Calculated properties

According to DFT-PBE, L10 IrMn (P4/mmm) (-1.2% biaxial strain in the (110) plane) has an a of 2.705 Å, a unit-cell parameter c of 3.567 Å, a density of 15.72 g/cc, a ⟨dNN⟩ of 2.601 Å, a d_min(Mn–first shell) of 2.601 Å and a longest Mn–neighbour distance in the first coordination sphere of 2.705 Å. In experiments on unstrained IrMn (P4/mmm), a = 2.726, c = 3.643 Å (diffraction).